Calculated properties

KBiHf2O6 [I-42m] | LDA | directional harmonic mean hole mass ⟨1/m_h*⟩⁻¹: 1.502 m0
SnMnCaO₄ [Imma], +3% [100] uniaxial strain | LDA (remark: doubtful) | mean density of states in a window of roughly ±0.4 eV centred on E_F: 0.161 states/eV per atom | spin polarization near the Fermi level: 58.55 %
hcp Mg [P63/mmc] | PBE | bulk elastic modulus: 37 GPa; vs lab value: bulk modulus = 35.6 GPa (isothermal)
Li4Au3Cu3Ge2 [Cm], +2.4% biaxial strain in the (010) plane | PET-MAD-S 1.6 (machine-learned potential) | volume: 17 Å³/atom
GaS [R3̄m], biaxial ε_∥ = -1.2%, (0001) plane | PBE+D3(BJ) | lattice strain perpendicular to the (0001) planes: 0.663 %
TaW3Ag [Cm] | r2SCAN | shortest Ag–X distance (X in the first shell): 2.717 Å | largest Ag–ligand distance in the first coordination shell: 3.237 Å
Cr3Si-type Mo₃Si, biaxial ε_∥ = -1%, (110) plane | CHGNet 0.3.0 (machine-learned potential) | volume: 15 Å³/atom; vs lab value: unstrained Mo3Si (Pm-3n): volume = 14.61 Å³/atom (diffraction)
Ga₉NiCa [P6₃/mmc] | PBE | largest single-site spin moment (m_max): 0.000 μ_B